Simulation summary

crystal & space group & system & functional & remark & result & experimental value \\
\hline
Ag2ZnCl4 & I-42m, #121 & - & GFN1-xTB (tight binding) & - & incompressibility 17 GPa & - \\
NaScSe2 & R-3m, #166 & - & LAK & - & volume per atom 23 Å³/atom & - \\
B2 ZnMn & Pm-3m, #221 & - & PET-OMat-S (machine-learned potential) & - & E_form 0.0 eV per atom & - \\
K3RbMgAs2 & R3m, #160 & - & SevenNet-0 (machine-learned potential) & - & volume per atom 41 Å³/atom & - \\
FeB2 & Pnma & at 15 GPa & r²SCAN & without LO-TO splitting & highest optical phonon frequency at Γ 991 cm^-1 & - \\
PtB2 & Pmmn & - & GGA-PBEsol & - & DOS within ~0.2 eV of E_F 0.313 states/eV per atom & - \\
Co2VSi2 & I4/mmm, #139 & - & r²SCAN & without LO-TO splitting & highest optical phonon frequency at Γ 590 cm^-1 & - \\
Cu2HgSnS4 & I-42m & +2% uniaxial strain along [110], other dimensions held & HSE06 & - & calculated band gap E_g 0.7 eV & unstrained Cu2HgSnS4 (I-42m): band gap = 0.83 eV (powder, UV/Vis/NIR diffuse reflectance) \\
MgLuNO & P4/mmm, #123 & - & GGA-PBEsol & - & volume per atom 12 Å³/atom & - \\
CaSn2Te3 & Immm, #71 & - & GGA-PBEsol & doubtful & total (electronic + ionic) dielectric constant 99 & - \\
BaGeO & R-3m, #166 & in the BaGeF lattice & LDA & - & DOS within ~0.2 eV of E_F 0.308 states/eV per atom & - \\
Mg2TiO4 & C2/m, #12 & in the Mg2HfO4 lattice & GGA-PBEsol & - & calculated band gap E_g 2.6 eV & - \\
Au4Ge4BiSb3 & P3m1, #156 & - & TPSS & doubtful: it includes the strain energy of another functional's geometry & AuGeBi–AuGeSb mixing energy (P3m1 endmembers as reference) 3.542 meV atom⁻¹ & - \\
Al3Ni2 & Immm, #71 & under biaxial strain of +2% in the (100) plane, other dimensions fixed & PET-MAD-S 1.6 (machine-learned potential) & - & strain-induced change in total energy 9.473 meV atom⁻¹; average in-plane stress (tensile positive) 5.483 GPa & - \\
HfV4Se10 & P-3m1, #164 & - & rVV10 & without LO-TO splitting & highest optical phonon frequency at Γ 283 cm^-1 & - \\
Al2At3 & I4_1/amd, #141 & - & GGA-PBEsol & doubtful: the k-mesh, or the interpolation on it, may be too coarse & DOS within ~0.2 eV of E_F 0.389 states/eV per atom & - \\
CaCoCu2 & R3m, #160 & - & r²SCAN+rVV10 & - & net spin moment 0.4 μB per atom & - \\
KTaO3 & Pm-3m, #221 & uniaxial ε_[001] = +2.4%, ε_⊥ = 0 & r²SCAN & - & average nearest-neighbor distance 2.170 Å; distance from tantalum to the closest atom in its first coordination shell 1.995 Å; maximum first-shell bond length around tantalum 2.043 Å & - \\
CaMgRh2N2 & P4/mmm, #123 & - & HSE12s & - & incompressibility 123 GPa & - \\
GaSnO3 & P-31m & - & DD-RSH-CAM & - & calculated band gap E_g 3.6 eV & - \\
SrIrRhO6 & P312, #149 & - & MACE-MPA-0 (machine-learned potential) & - & incompressibility 80 GPa & - \\
LaLu3Se4F4 & Imm2, #44 & in the LaLu3S4F4 lattice & GGA-PBEsol & without LO-TO splitting & highest optical phonon frequency at Γ 414 cm^-1 & - \\
Ti2PtCuAl4 & Amm2, #38 & - & TM & - & DOS within ~0.2 eV of E_F 0.737 states/eV per atom & - \\
Au2Hg2Sc2TeS5 & P1 & - & HSE06 & - & frequency of the lowest Γ-point optical mode (negative values denote imaginary frequencies) 20.41 cm^-1 & - \\